We ran MACE-MPA-0 (machine-learned potential) on Ge1 O7 Sc2 Sn1 (Cm, monoclinic) and found that its modulus of rigidity (Hill average) is 43.06 GPa, its isotropic Young's modulus in the Voigt–Reuss–Hill (VRH) scheme is 115.1 GPa, its maximum phonon frequency at Γ (simulation cell) is 879.2 cm^-1, its Poisson's ratio from the Hill-averaged bulk and shear moduli is 0.336, its aggregate compressional wave velocity VP is 6.368 km s⁻¹ and its shear sound speed (polycrystalline) is 3.165 km s⁻¹.

We ran DFT (PBEsol) on kesterite copper zinc tin sulphide (-3% uniaxial deformation along [001]) and found that its volume per atom is 19.3 Å³ per atom. Measurements on unstrained Cu2ZnSnS4 (I-4) find a volume of 20.02 Å³/atom (293 K, diffraction).

When In2Al2As3Sb (R3m) is calculated with r2SCAN meta-GGA, the lattice parameter a is 4.239 Å, the cell length c is 41.82 Å, the density ρ is 4.824 g cm⁻³, the mean nearest-neighbour (NN) spacing is 2.546 Å, the smallest first-neighbour distance of arsenic is 2.449 Å and the largest As–ligand distance in the first coordination shell is 2.638 Å.

When Mg2HgGe (Fm-3m) is calculated with BLYP, the volume per atom is 21.0 Å³ per atom.

When Hg1 S1 Te4 Zn4 (R3m, rhombohedral) (+1% uniaxial deformation along [1-100]) is calculated with r2SCAN50+SOC, the volume per atom is 27.7 Å³ per atom.

We ran TM on Ga1 O1 Sr3 (Pm-3m, cubic) and found that its formation energy per atom is -1.27 eV/atom.

When RuNiAl2 (Fm-3m) is calculated with PET-OMat-S (machine-learned potential), the bulk elastic modulus is 179 GPa.

When nickel metasilicate (R-3, rhombohedral) (-2.25% uniaxial deformation along [0001]) is calculated with r2SCAN meta-GGA, the minimum optical phonon frequency ω_min at the Γ point (imaginary modes negative) is 216.0 cm^-1.

When rutile-type tantalum(IV) oxide is calculated with PET-OMat-S (machine-learned potential), the minimum optical phonon frequency ω_min at the Γ point (imaginary modes negative) is 78.73 cm^-1.

When Al2InGaNSb3 (Amm2) is calculated with vdW-DF2, the formation energy per atom is -0.19 eV/atom.

We ran SevenNet-0 (machine-learned potential) on Mo1 Pd3 (Pmmn, orthorhombic) and found that its formation energy per atom is -0.15 eV/atom.

We ran HSE06 hybrid DFT on Hg2 S1 Te3 Zn2 (Pm, monoclinic) and found that its calculated band gap Eg is 0.36 eV.

We ran r2SCAN meta-GGA on Nb1 Pd4 (I4/m, tetragonal) (remark: without LO-TO splitting) and found that its maximum zone-center phonon frequency (no LO-TO splitting) is 198 cm^-1.

We ran r2SCAN meta-GGA on B1 Ga3 N2 P2 (P-4m2, tetragonal) and found that its volume per atom is 13.4 Å³ per atom.

When Ba2 Cd1 Fe1 (R3m, rhombohedral) is calculated with MACE-MPA-0 (machine-learned potential), the bulk elastic modulus is 12 GPa.

We ran r2SCAN meta-GGA on BN (F-43m) (+2.4% uniaxial strain along [001]) and found that its strain energy Es is 7.753 meV atom⁻¹ and its applied uniaxial stress (σ > 0 for tension) is 18.18 GPa.